First-principles data

compound	symmetry	system	method	cell volume per atom [Å³/atom]	expt.
Sc3ZrIr4BiSb3	P-43m	-	r²SCAN	21.4	-
monoclinic Ba<sub>2</sub>NiAlN<sub>3</sub>	C2/m	-	r²SCAN	17.3	-
BaFeTe3	Amm2	-	r²SCAN	31.9	-
monoclinic WNi<sub>3</sub>P<sub>5</sub>	Pm	-	r2SCAN+rVV10	13.2	-
monoclinic Cu<sub>2</sub>PdGeO<sub>5</sub>	P2/m	-	r²SCAN	10.6	-
orthorhombic Ti<sub>3</sub>C	Fddd	-	r²SCAN	14.6	-
orthorhombic Ba<sub>2</sub>La<sub>4</sub>CuPtO<sub>10</sub>	Cmmm	-	r2SCAN+U	15.5	-
orthorhombic NbMoMn<sub>3</sub>P<sub>5</sub>	Pnma	-	r2SCAN+rVV10	14.4	-
triclinic In<sub>4</sub>(C<sub>4</sub>H<sub>10</sub>S)F<sub>12</sub>·H<sub>2</sub>O	P1	-	r²SCAN	11.0	-
trigonal Sr<sub>2</sub>SnI<sub>3</sub>	P-3m1	-	r2SCAN+rVV10	41.5	-
cubic Zr<sub>3</sub>N	Im-3	-	r²SCAN	18.8	-
rhombohedral Cd<sub>2</sub>ZnBiSb	R3m	-	r2SCAN+D4	30.3	-
TaNi4CuZn4	R-3m	-	r²SCAN	12.3	-
tetragonal Si<sub>3</sub>N<sub>4</sub>	I-42m	-	r²SCAN	10.1	Si3N4 (P63/m): volume = 10.40 Å³/atom (295 K, diffraction)
tetragonal NiGeWO<sub>6</sub>	P-42<sub>1</sub>m	-	r2SCAN+U	10.2	-
rhombohedral Fe<sub>2</sub>Be<sub>17</sub>	R-3m	-	r²SCAN	8.2	-
monoclinic Ga<sub>2</sub>Ge<sub>2</sub>O<sub>6</sub>(C<sub>2</sub>O<sub>6</sub>)	C2/c	-	r2SCAN+rVV10	10.5	-
Ag2GaAlO4	P21/m	-	r²SCAN	11.5	-
LiLa4AlTiO10	Cmc21	-	r²SCAN	12.3	-
orthorhombic Pb<sub>5</sub>O<sub>4</sub>	Pbcm	-	r2SCAN+rVV10	21.2	-
Li2CoNi6Ga3	P-3m1	-	r²SCAN	11.3	-
rhombohedral MnTcO<sub>3</sub>	R3c	-	HSE	10.9	-
monoclinic AlZrF<sub>7</sub>	P2<sub>1</sub>/c	non-spin-polarized	r2SCAN+U+rVV10	11.4	-
monoclinic Nb<sub>5</sub>Mn<sub>4</sub>Pd	C2/m	-	GGA-PBEsol	14.5	-
Sr3PtN2S2	P-1	-	r²SCAN	23.4	-
Mo3PN4	P63/mcm	-	r2SCAN+rVV10	10.8	-
monoclinic Ge<sub>2</sub>SeS	P2<sub>1</sub>/c	-	rev-vdW-DF2	21.9	-
orthorhombic AgNbSiS<sub>4</sub>	Amm2	-	r2SCAN+rVV10	19.9	-
hexagonal Cs<sub>3</sub>In<sub>5</sub>Si<sub>4</sub>O<sub>14</sub>	P-6m2	-	r2SCANh	15.3	-
hexagonal TiCrAs	P-62m	-	r²SCAN	14.9	-
monoclinic Ca<sub>3</sub>LaGaSb<sub>4</sub>	C2/m	-	r²SCAN	31.1	-
Cs4NaPbNS3	P-1	-	r²SCAN	37.0	-